## SbTiO3 in R3m
MACE-MPA-0 (machine-learned potential) results
GH: 34.57 GPa
polycrystalline Young's modulus (Hill): 92.51 GPa
elastic stiffness coefficient c11: 163.3 GPa
elastic stiffness coefficient c12: 92.94 GPa
elastic stiffness coefficient c13: 57.32 GPa
elastic stiffness coefficient c33: 131.1 GPa

## HfSiO4 (hafnium silicate) in Ima2, orthorhombic, uniaxial [100] strain of -1%
PBE results
E_strained − E_unstrained: 0.659 meV atom⁻¹
uniaxial tensile stress (negative in compression): -0.750 GPa

## hessite (silver telluride), -1.5% (010) biaxial strain
MACE-MPA-0 (machine-learned potential) results
atomic volume: 23 Å³/atom
measured: unstrained Ag2Te (P21/c): volume = 22.58 Å³/atom (295 K, diffraction)

## ordered RbTa0.5Nb0.5O3 in Fm-3m, cubic
r2SCAN results
atomic volume: 13 Å³/atom

## Hf3Mg2O8 in P63mc, hexagonal
r²SCAN+rVV10 results
remark: doubtful: it includes the strain energy of another functional's geometry
enthalpy of formation: -3.6 eV/atom

## CoNi3Si8 in Cmmm, -0.5% biaxial strain in the (001) plane
GFN1-xTB (tight binding) results
atomic volume: 14 Å³/atom

## Au3KO2 in P-3m1, trigonal
PBE results
enthalpy of formation: -0.4 eV/atom

## Mg2O3Zn in I4/mmm, tetragonal, uniaxial [100] strain of +1.6%
PBEsol results
E_strained − E_unstrained: 1.877 meV atom⁻¹
uniaxial tensile stress (negative in compression): 4.129 GPa

## C2TaV in P4/mmm, tetragonal
r2SCAN results
elastic stiffness coefficient c13: 142.4 GPa
elastic stiffness coefficient c33: 689.1 GPa
elastic stiffness coefficient c44: 192.7 GPa
Poisson's ratio νH in the Hill approximation: 0.220
polycrystalline longitudinal elastic wave velocity vl: 7.712 km s⁻¹
speed of sound (shear waves, polycrystal): 4.619 km s⁻¹

## ordered Sn0.25Ge0.75C in R-3m, rhombohedral
GFN1-xTB (tight binding) results
total energy with respect to the Pm-ordered phase: 43.72 meV atom⁻¹

## Al3O6Ti in R3, rhombohedral, +2.25% equibiaxial strain in (0001), other strain components zero
rev-vdW-DF2 results
electronic DOS in a window of about ±0.2 eV centered on the Fermi energy: 0.495 states/eV per atom
DOS spin polarization near EF: 100 %
maximum site-projected spin moment: 0.871 μB
E_strained − E_unstrained: 15.44 meV atom⁻¹
mean biaxial stress (tension positive): 11.82 GPa

## ordered GeS0.25Se0.5Te0.25 in Pm, monoclinic
PBEsol results
reciprocal of the direction-averaged inverse hole effective mass: 0.307 m_0

## MgSe3Zn2 in P3m1, trigonal
PBEsol results
calculated band-gap energy: 1.5 eV

## AuNi7 in Fm-3m, cubic
AM05 results
remark: doubtful: it includes the strain energy of another functional's geometry
enthalpy of formation: 0.1 eV/atom

## GaAlNAs in P3m1
r2SCAN results
atomic volume: 17 Å³/atom

## Al2Se3 in P-3m1, +2.4% uniaxial strain along [1-100], other dimensions held
PBE+D3(BJ) results
E_strained − E_unstrained: 4.806 meV atom⁻¹
uniaxial tensile stress (negative in compression): 3.007 GPa

## L10 FeNi in P4/mmm, +2% biaxial strain in the (001) plane, other dimensions held
PBEsol results
electronic DOS in a window of about ±0.2 eV centered on the Fermi energy: 0.651 states/eV per atom
average Fermi velocity: 4.534 10⁵ m/s
DOS spin polarization near EF: -47.10 %
maximum site-projected spin moment: 2.633 μB
mean biaxial stress (tension positive): 8.461 GPa
measured: unstrained FeNi (alloy, Fm-3m): ordered moment = 2.6 μB (for Fe, neutron diffuse scattering)

## Cr2P4TaW in Amm2, orthorhombic
AM05 results
electronic DOS in a window of about ±0.2 eV centered on the Fermi energy: 0.446 states/eV per atom

## O6SbSn2Ta in I4/m, tetragonal
PBE results
calculated band-gap energy: 0.7 eV

## CaGe6N8 in Imm2, orthorhombic
PBE results
remark: doubtful
effective mass of electrons: 0.72 m_0

## Mg2GeSiN4 in Pc, +2.25% uniaxial strain along [100]
PET-OMat-S (machine-learned potential) results
E_strained − E_unstrained: 4.694 meV atom⁻¹
uniaxial tensile stress (negative in compression): 5.920 GPa

## HfO6Pb2Sn in I4mm, tetragonal
MACE-MPA-0 (machine-learned potential) results
atomic volume: 14 Å³/atom

## ordered Hg0.25Cd0.75S0.5Se0.5 in P3m1, trigonal
MACE-MPA-0 (machine-learned potential) results
bulk elastic modulus: 43 GPa

## CsCl-type AgLa
PET-OMat-S (machine-learned potential) results
atomic volume: 28 Å³/atom
measured: volume = 26.58 Å³/atom (diffraction)